According to LDA, cubic perovskite lead(II) zirconate (initial space group: Pm-3m) (remark: doubtful: it includes the strain energy of another functional's geometry) has a formation energy of -2.73 eV per atom.
According to rev-vdW-DF2, FeSe [P4/nmm] (-1.5% biaxial strain in the (001) plane) (remark: doubtful) has an a-axis length of 3.588 Å, a unit cell dimension c of 5.549 Å, a ρ of 6.267 g/cm³, a mean nearest-neighbour distance of 2.297 Å, a shortest Se–X distance (X in the first shell) of 2.297 Å and a distance from selenium to the furthest atom in its first coordination sphere of 2.297 Å. In the lab, unstrained FeSe (P4/nmm) shows a density of 6.7 g/cm³ (300 K). In the lab, unstrained FeSe (tetragonal P4/nmm) shows a = 3.76, c = 5.482 Å (polycrystal, 70 K, neutron powder diffraction).
According to HSE06, Li2TiO3 [C2/c] (on the lattice of Li2ZrO3) has a computed direct gap Eg,dir of 3.739 eV.
At the rev-vdW-DF2 level, Ge4SSe2Te [Pm] shows a hole eff. mass (directional harmonic avg.) of 0.525 m₀.
At the MACE-MPA-0 (machine-learned potential) level, InAlO3 [R3m] (-2.25% biaxial strain parallel to (10-10)) shows an energy relative to the unstrained structure of 10.30 meV/atom and a mean biaxial stress (tension positive) of -6.671 GPa.
At the MACE-MPA-0+D3(BJ) (machine-learned potential) level, LiNO2 [Imm2] shows a formation energy of -1.11 eV per atom. As measured, LiNO2 (phase not stated) has a formation enthalpy of -89 kcal/mol (298 K).
According to r2SCAN+rVV10, germanium-III has a computed energy band gap of 0.75 eV.
At the PBE level, BeZnSe2 [P3m1] shows a lowest optical-branch frequency at the BZ center (negative for an imaginary mode) of 71.11 cm^-1 and a mean electronic dielectric constant ε∞ of 6.486.
At the PET-OMat-S (machine-learned potential) level, Ru2CoPdSi8 [P2/m] shows a volume of 14.9 Å^3/atom.
According to PBE, scandium orthoaluminate [R3] (R3 atomic arrangement with 50% mixed pairs) has a volume of 10.3 Å^3/atom. In the lab, ScAlO3 (Pnma) shows a volume of 9.30 Å³/atom (283 K, diffraction).
According to PET-OMat-S (machine-learned potential), tetraindium tritelluride [R-3m] has a formation energy of -0.29 eV per atom. When In4Te3 (Pnnm) is measured, the formation enthalpy is -235.5 kJ/mol (powder, 298.15 K, bomb calorimetry of the reaction with Te to InTe).
According to PBE, Pb2SnSe3 [P-3m1] (at p = 2 GPa) (remark: without LO-TO splitting) has a highest optical phonon frequency at Γ of 155 cm^-1.